Calculated properties

compound, space group, system, expt., theory, remark, result
Ti-Cu-Al compound TiCuAl4, "I4/mmm, #139", "silicon at the aluminum position (Si(Al)), on 1 of 16 sublattice sites", -, PBE, doubtful: it includes the strain energy of another functional's geometry, substitution energy E_sub -0.5 eV
Ti-Ta compound TiTa, "Cmmm, #65", "(100) face, 4.9 Å thick film", -, EAM (force field), -, surface energy σ 1.9 J m-2
yttrium bismuth oxide (Y2BiO2), "I4/mmm, #139", -, -, PBE, -, density of states N(E) averaged over approximately E_F ± 0.4 eV 0.127 states/eV per atom
AuCuAl2, P21/m, -, -, PBEsol, -, softest optical mode frequency at q = 0 (negative if unstable) 65.50 1/cm
1T-SnSe2, "P-3m1, #164", "ultrathin sheet, 3-layer", -, PET-MAD-S 1.6+D3(BJ) (machine-learned potential), -, cleaving energy 0.3 J m-2
WSSe, "P3m1, #156", -, "WSSe (P3m1): optical gap = 1.84 eV (film, 1 layer, photoluminescence band centre)", PBE+D3(BJ), -, calculated largest gap near E_F 0.691 eV; calculated E_LUMO − E_HOMO 0.691 eV
TiSi, Cmmm, "(100) surface, 5.4 Å film", -, LDA, -, density of states N(E) averaged over approximately E_F ± 0.2 eV 0.940 states/eV per atom
yttrium lutetium nickel antimonide (YLuNi2Sb2), "P-4m2, #115", -, -, PBEsol, -, mean atomic volume 20 Å^3/atom